PtSnS (R3) by vdW-DF3-opt2 → formation enthalpy -0.62 eV per atom
PaTaMo2 (Fm-3m) by DFT-PBEsol → density 14.10 g/cm³, D(EF) 0.91 per eV per atom
HfSeS (P3m1), carriers: holes by full matrix elements in PBEsol, on HSE06's bands → full-matrix-element hole mobility 93 cm2/V·s
BiBr3 (C2/m) by r2SCAN+rVV10 → total magnetic moment per atom 0.00 Bohr magnetons per atom
ScCoSn (P63/mmc) by DFT-r2SCAN → density 6.93 g/cm³, energy relative to competing phases 65 meV/atom, cohesive energy of the solid 4.42 eV per atom, D(EF) 0.48 per eV per atom
NaSr4TlN2 (R-3m) by r2SCAN+rVV10 → density 4.30 g/cm³, energy relative to competing phases 17 meV/atom, cohesive energy of the solid 3.19 eV per atom, D(EF) 0.29 per eV per atom
In2(BF4)F (P-1) by DFT-HSE06 → calculated Eg 3.42 eV
CuScS2 (P3m1) by DFT-r2SCAN → ε∞ 9.32, lowest optic-mode frequency ω_opt,min 100 cm^-1, highest optical phonon frequency for q → 0 including the nonanalytic term 394 cm^-1, largest principal refractive index 3.05, largest principal component of the Born dynamical charge on scandium 4.54 e
MgMo3S4 (P1) by DFT-HSE06 → calculated Eg 1.96 eV
Li2CaSiO4 (I-42m) by DFT-HSE06 → calculated direct band gap 7.73 eV
CsLiTiSe3 (Cmc2_1) by r2SCAN+rVV10 → static dielectric constant κ 18.7
LuSc(BO3)2 (P2_1/c) by DFT-r2SCAN → mean atomic volume 10.6 Å3/atom
InOBr (Pmmn) by r2SCAN+rVV10 → largest principal effective mass of holes 5.11 m₀, VB1–VB2 splitting at the VBM 0.13 eV, smallest splitting between the lowest and next conduction bands near the conduction band minimum 2.47 eV, minimum splitting between the top two valence bands near the VBM 0.00 eV, average in-plane electron effective mass 0.28 m₀
Ba4GeTe2 (Cmcm) by DFT-r2SCAN → formation enthalpy -1.39 eV per atom
PSCl (Cc) by r2SCAN+D4 → density 1.99 g/cm³
NaLiCo2S4 (P-3m1) by r2SCANh → calculated Eg 1.88 eV
Lu2NiSn6 (Cmmm) by r2SCAN+rVV10 → formation enthalpy -0.35 eV per atom
cubic perovskite AgMgF3 (Pm-3m) by DFT-r2SCAN → density 5.25 g/cm³, energy relative to competing phases 15 meV/atom, cohesive energy of the solid 4.20 eV per atom
CaGeO3 (Imma) by DFT-HSE06 → mean atomic volume 10.3 Å3/atom [lab value: CaGeO3 (Pnma): volume = 10.32 Å³/atom (diffraction)]
ZnCN2 (I-4m2) by a calculation of effective masses (r2SCAN on HSE06's structure, without spin-orbit coupling) → direction-averaged hole mass 0.92 m₀, conduction-band density of states effective mass 0.67 m₀, effective electron mass mn* in the direction of lowest mass 0.59 m₀, m*e along the heaviest axis 0.90 m₀, CB to CB+1 separation ΔE at the CBM k-point 3.48 eV, DOS effective mass md* for holes 2.38 m₀
Ca2Hg3Zn2F10 (P-1) by DFT-r2SCAN → calculated Kane energy at the minimum direct band gap 3.49 eV
B2 LaMg by DFT-r2SCAN → total magnetic moment per atom 0.00 Bohr magnetons per atom
RbNi2P2 (I4/mmm) by DFT-r2SCAN → formation enthalpy -0.56 eV per atom
KCaF3 (R-3c), temperature: 300 by PET-OMAD, anharmonic (SCPH) (on a structure that the potential relaxed and DFT didn't) → static ω_min in the supercell (SCPH, ML potential, T = 300 K) 28 cm^-1, SCPH static frequency of the lowest cell-doubling phonon at 300 K with an MLIP 39 cm^-1, SCPH anharmonicity score at 300 K computed with a machine-learned interatomic potential 0.35, F_vib(300 K, SCPH, MLIP) -16.6 meV/atom, lowest temperature of dynamical stability from SCPH with an MLIP 120 K